First-principles data

When RuFe in Pm-3m is calculated with PET-OMat-S (machine-learned potential), the shear modulus (Hill average) is 91.36 GPa, the Young's modulus (Hill average) is 235.0 GPa, the elastic constant C11 is 243.8 GPa, the elastic constant C12 is 152.7 GPa, the elastic constant C44 is 145.1 GPa and the Poisson's ratio (Hill average) is 0.286. We ran PET-OMAD-S+D3(BJ) (machine-learned potential) on Li$_2$AsBiO$_6$ in R3 and found that its shear modulus (Hill average) is 38.57 GPa, its Young's modulus (Hill average) is 100.0 GPa, its elastic constant C11 is 224.1 GPa, its elastic constant C12 is 95.62 GPa, its elastic constant C13 is 19.70 GPa and its elastic constant C33 is 105.2 GPa. When Cd$_2$ZnS$_3$ in P3m1 is calculated with GGA-PBE, the shear modulus (Hill average) is 20.28 GPa, the Young's modulus (Hill average) is 54.42 GPa, the elastic constant C11 is 86.66 GPa, the elastic constant C12 is 41.35 GPa and the elastic constant C13 is 38.64 GPa. We ran LDA on CdZnS$_2$ in P-4m2 (lattice parameters set to CdZnSe$_2$ values) and found that its shear modulus (Hill average) is 26.75 GPa, its Young's modulus (Hill average) is 65.16 GPa, its elastic constant C11 is 77.96 GPa, its elastic constant C12 is 9.47 GPa and its elastic constant C13 is 26.66 GPa. Measurements on In (I4/mmm) find a shear modulus of 3.73 GPa (face-centred tetragonal), a Poisson's ratio of 0.4498 (293 K), a longitudinal speed of sound of 2.5 km/s, a transverse speed of sound of 0.91 km/s and a Debye temperature of 108 K. When In in I4/mmm is calculated with GGA-PBEsol (remark: doubtful), the shear modulus (Hill average) is 4.54 GPa, the Poisson's ratio (Hill average) is 0.451, the longitudinal speed of sound in a polycrystal is 2.604 km/s, the transverse speed of sound in a polycrystal is 0.780 km/s and the elastic Debye temperature is 89.86 K. When TaSnSi in P3212 is calculated with PET-OMat-S (machine-learned potential), the shear modulus (Hill average) is 73.10 GPa, the Young's modulus (Hill average) is 186.6 GPa, the elastic constant C11 is 209.3 GPa, the elastic constant C12 is 78.12 GPa, the elastic constant C13 is 102.2 GPa and the elastic constant C33 is 289.5 GPa. We ran GGA-PBE on Si$_7$Ge in P-43m (lattice parameters set to SnSi$_7$ values) and found that its shear modulus (Hill average) is 57.27 GPa, its Young's modulus (Hill average) is 132.4 GPa, its elastic constant C11 is 124.9 GPa, its elastic constant C12 is 33.85 GPa and its elastic constant C44 is 66.76 GPa. Measurements on unstrained SrHfO3 (Pnma) find a Young's modulus of 219.8 GPa (polycrystal). Measurements on unstrained SrHfO3 (orthorhombic perovskite, Pnma) find a shear modulus of 87.9 GPa (ceramic, 298 K, 91% dense, ultrasonic pulse-echo). When SrHfO$_3$ in Pm-3m (lattice parameters set to SrRuO$_3$ values) is calculated with PET-OMat-S (machine-learned potential), the shear modulus (Hill average) is 125.7 GPa, the Young's modulus (Hill average) is 326.8 GPa, the elastic constant C11 is 557.7 GPa, the elastic constant C12 is 130.3 GPa, the elastic constant C44 is 86.75 GPa and the Poisson's ratio (Hill average) is 0.300. We ran Stillinger-Weber (force field) on Hg8Se2Te3S3 in Pm and found that its shear modulus (Hill average) is 16.96 GPa, its Young's modulus (Hill average) is 45.82 GPa, its Poisson's ratio (Hill average) is 0.351, its longitudinal speed of sound in a polycrystal is 3.028 km/s, its transverse speed of sound in a polycrystal is 1.450 km/s and its elastic Debye temperature is 158.3 K. When GeC$_3$O$_8$ in C2 is calculated with MACE-MPA-0 (machine-learned potential), the shear modulus (Hill average) is 66.81 GPa, the Young's modulus (Hill average) is 152.3 GPa, the Poisson's ratio (Hill average) is 0.140, the longitudinal speed of sound in a polycrystal is 6.773 km/s, the transverse speed of sound in a polycrystal is 4.382 km/s and the elastic Debye temperature is 678.0 K. We ran PET-OMat-S (machine-learned potential) on Hf$_2$Zr$_2$N$_3$ in R3m and found that its shear modulus (Hill average) is 94.84 GPa, its Young's modulus (Hill average) is 244.6 GPa, its elastic constant C11 is 353.8 GPa, its elastic constant C12 is 117.9 GPa, its elastic constant C13 is 108.3 GPa and its elastic constant C33 is 369.0 GPa. When Sr3Ga3Si2TaO14 in P321 is calculated with r²SCAN, the shear modulus (Hill average) is 50.71 GPa, the Young's modulus (Hill average) is 131.2 GPa, the elastic constant C11 is 158.5 GPa, the elastic constant C12 is 68.12 GPa and the elastic constant C13 is 75.92 GPa. When Re$_2$N$_3$F$_3$ in C2 is calculated with PET-MAD-S 1.6 (machine-learned potential), the shear modulus (Hill average) is 51.68 GPa and the Young's modulus (Hill average) is 129.8 GPa. When Na$_3$AsS$_4$ in P-43m is calculated with SevenNet-l3i5 (machine-learned potential), the shear modulus (Hill average) is 1.67 GPa, the Young's modulus (Hill average) is 4.53 GPa, the elastic constant C11 is 12.52 GPa, the elastic constant C12 is 1.74 GPa, the elastic constant C44 is 0.54 GPa and the Poisson's ratio (Hill average) is 0.359. When KO$_3$Cl phase II in R3m is calculated with GGA-PBEsol, the shear modulus (Hill average) is 10.06 GPa, the Young's modulus (Hill average) is 24.82 GPa, the elastic constant C11 is 38.58 GPa, the elastic constant C12 is 12.23 GPa and the elastic constant C13 is 11.14 GPa. When Al$_2$AsP in R-3m is calculated with MACE-MPA-0 (machine-learned potential), the shear modulus (Hill average) is 43.21 GPa, the Young's modulus (Hill average) is 112.3 GPa, the elastic constant C11 is 150.0 GPa, the elastic constant C12 is 64.31 GPa, the elastic constant C13 is 68.01 GPa and the elastic constant C33 is 140.3 GPa. When Bi2FeAlO6 in R3 is calculated with MACE-MPA-0 (machine-learned potential) (remark: not the ground state), the shear modulus (Hill average) is 48.37 GPa, the Young's modulus (Hill average) is 125.7 GPa, the elastic constant C11 is 220.6 GPa, the elastic constant C12 is 106.3 GPa, the elastic constant C13 is 38.17 GPa and the elastic constant C33 is 164.8 GPa. When Pd$_3$Nb$_2$Te$_8$ in Pbam is calculated with PET-OMat-S+D3(BJ) (machine-learned potential), the shear modulus (Hill average) is 21.77 GPa, the Young's modulus (Hill average) is 55.63 GPa, the Poisson's ratio (Hill average) is 0.278, the longitudinal speed of sound in a polycrystal is 3.049 km/s, the transverse speed of sound in a polycrystal is 1.691 km/s and the elastic Debye temperature is 190.3 K. We ran PET-MAD-S 1.6 (machine-learned potential) on AgCuSn$_8$ in C222 and found that its shear modulus (Hill average) is 9.67 GPa and its Young's modulus (Hill average) is 27.31 GPa. We ran GGA-PBE on vacancy-ordered double perovskite Rb2TeBr6 in Fm-3m and found that its shear modulus (Hill average) is 4.53 GPa, its Young's modulus (Hill average) is 11.64 GPa, its elastic constant C11 is 13.83 GPa, its elastic constant C12 is 6.59 GPa and its elastic constant C44 is 5.27 GPa. When HfN (Fm-3m) is measured, the shear modulus is 174 GPa (rock salt), the Young's modulus is 464 GPa (NaCl type) and the Poisson's ratio is 0.28 (sound velocity). We ran PET-OMAD-S (machine-learned potential) on rock-salt HfN in Fm-3m and found that its shear modulus (Hill average) is 159.6 GPa, its Young's modulus (Hill average) is 398.4 GPa, its energy relative to the P63/mmc structure is -28.30 meV/atom, its Poisson's ratio (Hill average) is 0.248, its longitudinal speed of sound in a polycrystal is 5.822 km/s and its transverse speed of sound in a polycrystal is 3.369 km/s. We ran GFN1-xTB (tight binding) on In$_4$GaAlN$_6$ in Cm and found that its shear modulus (Hill average) is 33.22 GPa and its Young's modulus (Hill average) is 87.96 GPa. We ran SevenNet-0 (machine-learned potential) on Hf5As5O2 in C2/m and found that its shear modulus (Hill average) is 25.26 GPa, its Young's modulus (Hill average) is 70.79 GPa, its Poisson's ratio (Hill average) is 0.402, its longitudinal speed of sound in a polycrystal is 3.882 km/s, its transverse speed of sound in a polycrystal is 1.575 km/s and its elastic Debye temperature is 203.9 K. We ran PET-MAD-S 1.6 (machine-learned potential) on GaAl$_2$Bi$_3$ in P3m1 and found that its shear modulus (Hill average) is 24.02 GPa, its Young's modulus (Hill average) is 60.95 GPa, its elastic constant C11 is 82.00 GPa, its elastic constant C12 is 27.75 GPa, its elastic constant C13 is 22.13 GPa and its elastic constant C33 is 87.04 GPa.